Sn6TeSe (Pmm2), -1.6% biaxial strain in the (010) plane by PET-OMAD-S (machine-learned potential) -> volume 26.9 Å³ per atom
MgCdCu$_2$O$_4$ (Cmmm, #65) by PET-OMat-S (machine-learned potential) -> volume 10.6 Å³ per atom
B2 WMo, biaxial ε$_∥$ = +2%, (001) plane by DFT (PBEsol) -> volume 15.9 Å³ per atom
V$_2$MoFe (Fm$\bar{3}$m, #225) by OFR2 -> volume 12.7 Å³ per atom
K$_2$Cu (P6/mmm, #191) by rMS-RPBEl -> volume 41.3 Å³ per atom
Li$_2$HCl (R$\bar{3}$m, #166), biaxial ε$_∥$ = +3%, (0001) plane by SCAN -> volume 13.8 Å³ per atom
Ca$_2$BiInS$_5$ (Cmc2$_1$, #36) by DFT (r2SCAN) -> volume 23.7 Å³ per atom
CdCoAl$_4$O$_8$ (F$\bar{4}$3m, #216) by hybrid DFT (HSE06) -> volume 10.0 Å³ per atom
β-lithium orthotantalate (C2/c, #15), -2% uniaxial strain parallel to [100] by DFT (r2SCAN) -> volume 9.2 Å³ per atom [expt.: unstrained Li3TaO4 (C2/c): volume 9.43 Å³/atom (293 K, diffraction)]
Y$_2$Pt$_4$ZnIn$_3$ (P$\bar{4}$m2, #115) by SevenNet-0 (machine-learned potential) -> volume 20.9 Å³ per atom
Ba$_6$SiGeO$_2$ (I$\bar{4}$2m, #121) by DFT (r2SCAN) -> volume 30.8 Å³ per atom
Zr2MoSn2Se10 (P3m1) by rev-vdW-DF2 -> volume 24.5 Å³ per atom
MgCo$_2$ (Fd$\bar{3}$m, #227) by EAM (force field) -> volume 14.6 Å³ per atom
ZrNbGaC (P3m1, #156), ordered, space group P3m1, 33% unlike pairs by DFT (PBEsol) -> volume 15.2 Å³ per atom
Hf$_2$ZrSe$_4$Te$_2$ (P$\bar{3}$m1, #164) by rev-vdW-DF2 -> volume 26.7 Å³ per atom
Mg$_2$CuHg$_3$O$_6$ (C2/m, #12) by DFT (PBEsol) -> volume 13.1 Å³ per atom